DFT results

Compound, Symmetry, Case, Theory, Remark, Result, observed
MoHfN2, "Pnnm, no. 58", [010] axis strained uniaxially by +1%, r²SCAN, -, "near-Fermi-level density of states (DOS, window half-width ≈ 0.2 eV) 0.393 states/eV per atom", -
ZrSi6C4Ge3, "R3m, no. 160", -, AM05, doubtful, "near-Fermi-level density of states (DOS, window half-width ≈ 0.4 eV) 0.290 states/eV per atom", -
rutile NiF2, P42/mnm, -, GGA-PBE, doubtful: it relaxed to a cell whose proportions differ from the given one's by over 8%, mean atomic volume 11.5 Å³/atom, volume 11.11 Å³/atom (diffraction)
NbVTe5, "Amm2, no. 38", -, PET-OMat-S (machine-learned potential), -, E_form -0.05 eV per atom, -
hcp Sc, "P6_3/mmc, no. 194", under 4.5 GPa, r²SCAN, -, mean atomic volume 23.2 Å³/atom, Sc (P63/mmc) at ambient pressure: volume 24.97 Å³/atom (diffraction)
WTiO5, "Pmn2_1, no. 31", -, PET-OMAD-S (machine-learned potential), without LO-TO splitting, ω_max(Γ) 976 1/cm, -
TiHfPb2O6, "P4mm, no. 99", ε_biax = +0.75% in the (100) plane, MACE-MPA-0 (machine-learned potential), -, mean atomic volume 14.1 Å³/atom, -
α-quartz GeO2, "P3_221, no. 154", under 1.5 GPa, HSE06@PBE, -, calculated smallest direct gap 5.382 eV, "GeO2 (hexagonal, quartz type, P3121) at ambient pressure: band gap 6.6 eV"
RuSmSi, "P4/nmm, no. 129", -, DFT-LDA, -, net spin moment 2.06 Bohr magnetons per atom, saturation moment per atom 0.05 μB (magnetization)
MoTiSSe3, "P3m1, no. 156", in the TaMoSSe3 lattice, rev-vdW-DF2, -, avg. NN distance rNN 2.511 Å; average Ti-site bond length (6 nearest neighbors) 2.542 Å, -
Y2GeSiO7, "Cm, no. 8", [001] axis strained uniaxially by -1%, WC, -, harmonic mean of the directional hole effective masses 2.665 m_0, -
Zn2SeS, "P-4m2, no. 115", ε_biax = +2% in the (001) plane, Stillinger-Weber (force field), -, min. optical phonon freq. at Γ (imag. as negative) 138.3 1/cm, -
PbZrSrBaO6, "F-43m, no. 216", -, DFT-LDA, doubtful: it includes the strain energy of another functional's geometry, E_form -2.87 eV per atom, -
Ta5NbSb2, P-4m2, -2% biaxial strain in the (001) plane, DFT-LDA, -, "near-Fermi-level density of states (DOS, window half-width ≈ 0.2 eV) 0.361 states/eV per atom", -
Ti3ZrO8, "C2/m, no. 12", under 6 GPa, DFT-LDA, -, largest O–ligand distance in the first coordination shell 2.054 Å; volumetric change -2.407 %, -
Ga2PtLi, "Fm-3m, no. 225", -, PET-OMAD-S (machine-learned potential), without LO-TO splitting, ω_max(Γ) 344 1/cm, -
Ta3WC4, C2/c, -, GGA-PBE, -, "near-Fermi-level density of states (DOS, window half-width ≈ 0.4 eV) 0.320 states/eV per atom", -
InGa3P2As2, Pmm2, -, MACE-MPA-0 (machine-learned potential), -, mean atomic volume 23.7 Å³/atom, -
WNbO4, "P-6m2, no. 187", ε_biax = +0.5% in the (0001) plane, r²SCAN+D3(BJ), -, calculated electronic band gap 0.00 eV, -
Zn4S3Se, "P3m1, no. 156", -, PBE+D3(BJ), doubtful: it includes the strain energy of another functional's geometry, E_form -0.80 eV per atom, -
SnCSi2O8, "C2, no. 5", under 2 GPa, SevenNet-l3i5 (machine-learned potential), -, mean atomic volume 12.1 Å³/atom, -
AlSc6YN8, "Pmm2, no. 25", -, MACE-MPA-0 (machine-learned potential), -, mean atomic volume 11.6 Å³/atom, -
Sb2S3, "R-3m, no. 166", -, rev-vdW-DF2, -, isotropic shear modulus μ (Hill approximation) 26.58 GPa; Young's modulus (Voigt–Reuss–Hill average) 65.52 GPa; C11 99.77 GPa; C12 27.68 GPa; C13 23.71 GPa, -
NiSi2, Fm-3m, at 16 GPa, rSCAN, -, min. optical phonon freq. at Γ (imag. as negative) 366.4 1/cm, -